Calculated properties

According to MACE-MPA-0 (machine-learned potential), InTe2 (P-3m1, No. 164) ((10-10)-plane biaxial strain: -0.5%) (remark: doubtful: this method may have relaxed the cell to another structure than the given one) has a strain energy per atom of -8.481 meV per atom and a mean in-plane normal stress in the tension-positive convention of -0.086 GPa.
According to r2SCAN, Tl2CuMnCl6 (C2/m, No. 12) (ferromagnetic alignment) has a largest atomic spin magnetic moment of 4.121 μ_B.
According to B3PW91, CaFeOTe (P2_1/m, No. 11) (under biaxial strain of +2% in the (001) plane, other dimensions fixed) has a net magnetic moment μ of 0.00 μB per atom.
According to r2SCAN, tetragonal scheelite BiVO4 ((001)-plane biaxial strain: -0.8%) has an average volume per atom of 12.6 Å³ per atom. Experiment gives unstrained BiVO4 (Pbcn) a volume of 13.51 Å³/atom (diffraction).
According to PBE0-1/3, Ag2MnTeO6 (R3, No. 146) has a net magnetic moment μ of 0.30 μB per atom.
At the r2SCAN level, Ta4NbC4 (I4/m, No. 87) shows a formation enthalpy of -0.74 eV per atom.
At the evGW@r2SCAN level, SrAgAuSiTe3Se (P1, No. 1) shows a calculated lowest direct band-gap energy E_dir of 1.615 eV.
According to r2SCAN, Ga3In2P2Sb3 (I-4m2, No. 119) has an average volume per atom of 27.5 Å³ per atom.
According to r2SCAN, CsSbH (C2/m, No. 12) has a calculated electronic band gap of 0.67 eV.
At the r2SCAN level, ZnCd4S4Se (P1, No. 1) shows a formation enthalpy of -0.81 eV per atom.
According to MACE-MPA-0 (machine-learned potential), Sr2In2Bi (Cmmm, No. 65) (remark: doubtful: it relaxed to a cell whose proportions differ from the given one's by over 8%) has a Voigt–Reuss–Hill shear modulus of 12.60 GPa, a polycrystalline Young's modulus (Hill) of 33.06 GPa, a Voigt-Reuss-Hill Poisson ratio ν_VRH of 0.312, a longitudinal acoustic velocity (polycrystalline average) of 2.725 km s⁻¹, a transverse elastic wave velocity in the polycrystal of 1.426 km s⁻¹ and a Debye temperature ΘD from the average sound velocity of 148.2 K.
At the PBEsol level, Au2ZnSiSe4 (Pmn21) (-3% uniaxial strain along [001]) shows a calculated electronic band gap of 0.68 eV.